{"compound": "In6Rh2Pt", "space_group": "P-3m1", "method": "SevenNet-0 (machine-learned potential)", "mean atomic volume [Å3/atom]": 22.2}
{"compound": "TaSnSi4CGe5", "space_group": "R3", "method": "LDA", "calculated energy gap [eV]": 0.00}
{"compound": "In4Sn4Bi3Sb", "space_group": "P-43m", "method": "BEEF-vdW", "remark": "doubtful", "average DOS within approximately ±0.4 eV of the Fermi level [states/eV per atom]": 0.306}
{"compound": "PdCo2Pt5Ni2", "space_group": "P2/m", "method": "EAM (force field)", "bulk modulus [GPa]": 238}
{"compound": "La2S2HF", "space_group": "Ama2", "method": "PET-MAD-S 1.6+D3(BJ) (machine-learned potential)", "ΔE_f [eV/atom]": -2.71}
{"compound": "Fe2Co3Ga", "space_group": "P-3m1", "method": "MACE-MPA-0 (machine-learned potential)", "bulk modulus [GPa]": 206}
{"compound": "NbMo2CrN4", "space_group": "P3m1", "method": "MACE-MPA-0 (machine-learned potential)", "lowest zone-center optical phonon frequency (negative if imaginary) [cm^-1]": 96.77}
{"compound": "HfPt2Se4Te2", "space_group": "Cm", "method": "BEEF-vdW", "ΔE_f [eV/atom]": -0.58}
{"compound": "Ti3V2C3N2", "space_group": "I4/mmm", "method": "PBEsol", "ΔE_f [eV/atom]": -1.16}
{"compound": "Au2NiIn", "space_group": "I4/mmm", "method": "MS1", "mean atomic volume [Å3/atom]": 16.0}
{"compound": "MgHg2Zn3Te6", "space_group": "P3m1", "method": "SevenNet-l3i5 (machine-learned potential)", "ΔE_f [eV/atom]": -0.42}
{"compound": "Sc3IrO6", "space_group": "R-3", "system": "-1% biaxial strain in the (0001) plane", "method": "r2SCAN", "m_e* [m0]": 2.50}
{"compound": "CaInCl3", "space_group": "R3m", "method": "G0W0+BSE", "electron–hole binding energy of the lowest direct excitonic state [eV]": 0.659, "lowest dipole-allowed exciton energy [eV]": 5.459, "RI at 589 nm (incl. excitons)": 1.872}
{"compound": "Ba4RhP", "space_group": "C2/m", "method": "MACE-MPA-0 (machine-learned potential)", "mean atomic volume [Å3/atom]": 47.9}
{"compound": "LiBSe2", "space_group": "I-42d", "method": "M08-HX", "calculated energy gap [eV]": 4.57}
{"compound": "Ti4S5Se2Te", "space_group": "P3m1", "method": "TASK", "average DOS within approximately ±0.4 eV of the Fermi level [states/eV per atom]": 0.433}
{"compound": "PtCo3Ga4", "space_group": "R3", "system": "on the lattice of PtPd3Ga4", "method": "PBEsol+DMFT", "calculated energy gap [eV]": 0.00}
{"compound": "Pd3Pt2Ni3", "space_group": "R3m", "system": "spins ferromagnetic", "method": "r2SCAN", "mean atomic volume [Å3/atom]": 13.7}
{"compound": "CsZn2I5", "space_group": "C2", "method": "HSE06", "m_e* [m0]": 0.37}
{"compound": "Be2C3", "space_group": "Pnnm", "method": "MACE-MPA-0 (machine-learned potential)", "remark": "doubtful: it relaxed to a cell whose proportions differ from the given one's by over 8%", "bulk modulus [GPa]": 136}
{"compound": "wurtzite-derived β-CuGaO2", "system": "-2.4% uniaxial strain along [001]", "method": "r2SCAN", "longest O bond length in the first coordination shell [Å]": 2.202, "average strain perpendicular to the loading direction [%]": 1.051}
{"compound": "CaSc2In4", "space_group": "I4/mmm", "method": "PBEsol", "bulk modulus [GPa]": 60}
{"compound": "β-SnSe", "system": "+1% uniaxial strain along [001]", "method": "r2SCAN+rVV10", "hole eff. mass (directional harmonic avg.) [m0]": 0.102, "strain energy [meV per atom]": 0.471, "σ_uniaxial (tensile > 0) [GPa]": 0.585, "measured": "unstrained SnSe (Pnma): hole mass 0.35 m_e (photoemission)"}
{"compound": "BaSrCrSnO6", "space_group": "F-43m", "system": "-1.5% biaxial strain in the (001) plane", "method": "HSE06", "largest local spin magnetic moment μ_spin [μB]": 1.962}